PBEsol gives Rb2NaInICl3 (space group Pm) a low-frequency dielectric constant of 10.

r²SCAN predicts that BeHg4SSe4 (space group R3m, rhombohedral) has a lowest zone-center optical phonon frequency (negative if imaginary) of 14.55 cm⁻¹.

Measurements on CuGaS2 (I-42d) find a volume of 18.75 Å³/atom (diffraction). LDA predicts that chalcopyrite CuGaS2 (space group I-42d) has an atomic volume of 18 Å³ per atom.

SevenNet-l3i5 (machine-learned potential) predicts that InGaSSe2 (space group Cc, monoclinic) has a transverse elastic wave velocity in the polycrystal of 1.346 km/s and a Debye temperature from elastic constants of 141.4 K.